| Crystal | Symmetry | Case | Theory | Remark | Result | experiment |
|---|---|---|---|---|---|---|
| TiZrSr2O6 | P4/mmm, tetragonal | 1 + 1 superlattice | PBEsol | - | mean atomic volume 13.0 Å^3/atom | - |
| dibismuth triselenide | - | sheet, two layers, turned 180°, Se over Se | HSE06 | - | VBM depth below vacuum 6.08 eV | - |
| Ba2Sb | I4/mmm, tetragonal | - | WC | - | mean atomic volume 40.8 Å^3/atom | - |
| AlScLa2O6 | P4/mmm, tetragonal | 1 + 1 superlattice | HSEsol | - | calculated energy gap 4.25 eV | - |
| GaIn2ScN4 | R-3m, rhombohedral | - | AM05 | - | direction-averaged hole mass m_h (harmonic mean) 0.451 m_0 | - |
| molybdenum(IV) selenide | - | sheet, two layers, turned 180°, Se over a hollow | PBE+D3(BJ) | - | EA 3.89 eV | - |
| hexagonal GaInO3 | P63/mmc, hexagonal | - | LDA | - | unit cell dimension a 3.300 Å; c lattice constant 11.95 Å; calculated density 6.854 g/cc; mean nearest-neighbour (NN) spacing 1.974 Å; mean separation ⟨d⟩ between indium and its 6 closest neighbors 2.172 Å | a = 3.31, c = 12.039 Å (diffraction) |
| Ag5CuInSn | Pm | 2 + 2 superlattice | PBE | - | mean atomic volume 18.5 Å^3/atom | - |
| Ta2MoCo | Fm-3m | - | PET-OMat-S (machine-learned potential) | - | mean atomic volume 15.7 Å^3/atom | - |
| GaInPAs | Pmm2, orthorhombic | 1 + 1 superlattice | PBEsol | - | isotropic shear modulus μ (Hill approximation) 36.46 GPa; isotropic Young's modulus in the Voigt–Reuss–Hill (VRH) scheme 92.78 GPa; polycrystalline Poisson's ratio ν (Hill average) 0.272; Vickers hardness (empirical model) 5.505 GPa; v_L (polycrystal) 4.810 km/s; polycrystalline transverse sound velocity 2.690 km/s | - |
| bismuth iron oxide | R3c, rhombohedral | - | PBEsol | not the ground state | mean atomic volume 11.5 Å^3/atom | volume 12.40 Å³/atom (10 K, diffraction) |
| PbSe | - | sheet | rev-vdW-DF2 | doubtful | EA 4.63 eV | - |
| AlInN2 | Pmc21, orthorhombic | - | PBE | - | direction-averaged hole mass m_h (harmonic mean) 0.518 m_0 | - |
| dhcp palladium | - | - | PBEsol | doubtful | mean density of states in a window of roughly ±0.4 eV centred on E_F 1.720 states/eV per atom | - |
| GaSbAl2N2As2 | P3m1, trigonal | 1 + 1 superlattice | PBE | doubtful: it includes the strain energy of another functional's geometry | ΔH_f -0.03 eV atom⁻¹ | - |
| ZrAsBr | - | sheet | r²SCAN | doubtful | VBM depth below vacuum 5.46 eV | - |